BeCd3Hg3S7 [R3m, rhombohedral] / PET-OMat-S (machine-learned potential) / volume 24.8 Å3/atom
Ir3Ga [Pm-3m] / rev-vdW-DF2 / volume 14.4 Å3/atom
KLaHfTiO6 [F-43m], at 2 GPa / DFT (PBEsol) / volume 12.5 Å3/atom
PdNiSn2 [Pmc21, orthorhombic], uniaxial strain ∥ [010]: -3% / PET-OMat-S (machine-learned potential) / volume 18.3 Å3/atom
ZrWN2 [P3m1, trigonal] / DFT (PBE) / volume 11.2 Å3/atom
In2Ga3N5 [C2] / SevenNet-l3i5 (machine-learned potential) / volume 13.4 Å3/atom
NiSi [Pmmn, orthorhombic], uniaxial strain ∥ [100]: -0.75% / TPSS / volume 11.3 Å3/atom [expt.: unstrained NiSi (Pnma): volume = 12.15 Å³/atom (diffraction)]
AgMn2BiO4 [P4/nmm, tetragonal] / PBE+U / volume 17.1 Å3/atom
Y2VPO8 [I-4m2, tetragonal], biaxial ε_∥ = -2%, (001) plane / PET-OMat-S (machine-learned potential) / volume 12.7 Å3/atom
fluorite CdF2 [Fm-3m], at 4 GPa / PBE+D3 / volume 13.1 Å3/atom [expt.: CdF2 (Fm-3m) at ambient pressure: volume = 13.03 Å³/atom (diffraction)]
orthorhombic tridymite (SiO2) [C2221, orthorhombic], biaxial ε_∥ = -0.75%, (001) plane / DFT (PBEsol) / volume 15.2 Å3/atom [expt.: unstrained SiO2 (C2221): volume = 15.08 Å³/atom (diffraction)]
Ti2MoCu3 [P3m1], at 15 GPa / r2SCAN meta-GGA / volume 12.9 Å3/atom
Au6GaSi2 [P-62m] / DFT (PBEsol) / volume 16.5 Å3/atom
hexagonal ZnTe [P63mc, hexagonal] / PET-OMat-S (machine-learned potential) / volume 29.6 Å3/atom [expt.: volume = 27.59 Å³/atom (diffraction)]
GeIn2S2Te2 [R3m, rhombohedral], 1.5 GPa / DFT-LDA / volume 23.5 Å3/atom
VPt2Se4Te2 [P-3m1, trigonal], 2 GPa / PBE+D3(BJ) / volume 21.0 Å3/atom
Sc3SnC [Pm-3m, cubic] / r2SCAN meta-GGA / volume 18.6 Å3/atom
Sn2GeTe3 [P-3m1, trigonal], biaxial ε_∥ = +0.8%, (10-10) plane / PET-OMat-S (machine-learned potential) / volume 31.1 Å3/atom
HfIn3N4 [Pm-3m, cubic] / DFT (PBEsol) / volume 12.7 Å3/atom
Hf2TiWN4 [P2/m] / MACE-MPA-0 (machine-learned potential) / volume 10.8 Å3/atom
rock-salt HgS [Fm-3m], at 2 GPa / PBEsol+D3(BJ)+SOC / volume 19.2 Å3/atom [expt.: HgS (F-43m) at ambient pressure: volume = 25.05 Å³/atom (diffraction)]
LaZrNO2 [Pmma], at 2.5 GPa / DFT (PBEsol) / volume 14.0 Å3/atom
SnGeSeTe [R3m], +1.5% biaxial strain in the (0001) plane / MACE-MPA-0 (machine-learned potential) / volume 28.7 Å3/atom
NbTi [Pm-3m, cubic] / rVV10 / volume 17.7 Å3/atom
TaWMoP3 [Amm2, orthorhombic] / r2SCAN meta-GGA / volume 14.9 Å3/atom
In2SeS [P3m1], at 4.5 GPa / r2SCAN+rVV10 / volume 25.0 Å3/atom
Sr2TiRuO6 [P4/mmm, tetragonal] / MACE-MPA-0 (machine-learned potential) / volume 12.4 Å3/atom
ZrO2 [Pbcn, orthorhombic] / MACE-MPA-0 (machine-learned potential) / volume 13.0 Å3/atom [expt.: ZrO2 (P21/c): volume = 11.72 Å³/atom (diffraction)]
Ni2SiO4 spinel, spin-restricted / DFT (PBE) / volume 9.5 Å3/atom [expt.: Ni2SiO4 (Fd-3m): volume = 9.30 Å³/atom (296 K, diffraction)]
ordered Hf1.5Zr0.5N [Amm2, orthorhombic], biaxial ε_∥ = +1.5%, (100) plane / SevenNet-l3i5 (machine-learned potential) / volume 16.0 Å3/atom
ScLa2AlO6 [R3, rhombohedral] / DFT (PBEsol) / volume 13.2 Å3/atom
InSb-I, uniaxial strain ∥ [111]: +0.8% / DFT (PBEsol) / volume 34.8 Å3/atom [expt.: unstrained InSb (F-43m): volume = 33.85 Å³/atom (diffraction)]